DFT results

[MACE-MPA-0 (machine-learned potential)] orthorhombic Mo3Nb (Immm): volume = 16 Å³/atom
[DFT (PBEsol)] PdNi2Zn3 (P4/mmm): lowest optical phonon at the zone centre (negative if imaginary) = 99.85 cm⁻¹
[r2SCAN+rVV10] monoclinic Al4CoNi4Ti (Cm), (010) surface plane, 4.1 Å slab: density of states within about 0.2 eV of the Fermi level = 0.683 states/eV per atom
[SCAN] Tl2ReBr6 (C2/m), sheet, 1 layer (remark: not the ground state): mean electron mass = 0.88 m_e
[HSE06 hybrid DFT] tetragonal GaIr2Ti (I4/mmm), (100) surface plane, 8.1 Å slab: calculated band gap = 0.0 eV
[DFT-LDA] cubic TbTl3 (Pm-3m), (111) surface plane, 5.4 Å slab (remark: not the ground state; doubtful): density of states within about 0.2 eV of the Fermi level = 3.920 states/eV per atom
[rSCAN] Pb5S2SeTe2 (C2/m): calculated widest gap near the Fermi level = 0.784 eV, calculated gap between filled and empty levels = 0.784 eV
[rev-vdW-DF2] cubic AlCo2Ta (Fm-3m): density of states within about 0.4 eV of the Fermi level = 0.559 states/eV per atom, spin polarisation near the Fermi level = -2.44 %, largest spin moment on one atom = 0.980 μB; vs experiment: ordered moment 0.75 μB (for Co)
[BEEF-vdW] cubic mercury difluoride, (110) surface plane, 3.9 Å slab (remark: doubtful: it includes the strain energy of another functional's geometry): surface energy = 0.4 J/m2
[DFT (PBEsol)] ErTl (Pm-3m), Pb substituting for Tl, 1 in 16 (remark: doubtful): largest spin moment on one atom = 2.421 μB
[PET-MAD-S 1.6 (machine-learned potential)] tetragonal Sr4Zn (I4/m) (remark: without LO-TO splitting): top optical phonon = 107 cm-1
[SCAN+rVV10] trigonal I6Mg2Mn (P-31m) (remark: doubtful): mean electron mass = 1.39 m_e
[DFT-LDA] hexagonal Cd3S2Se (P6_3mc), (10-10) surface plane, 3.6 Å slab: electron affinity = 4.2 eV
[DFT (PBEsol)] tetragonal Pd8Pt4Ti3Zr (I4/mmm): volume = 15 Å³/atom
[DFT (PBEsol)] tetragonal Pb3S3Se2Sn2 (I4mm) (remark: without LO-TO splitting): top optical phonon = 205 cm-1
[r2SCAN meta-GGA] corundum-type diindium trioxide, Au at the In position (Au_{In}), with 25% gold: net spin moment of the cell = 2 μB, largest spin moment on one atom = 0.885 μB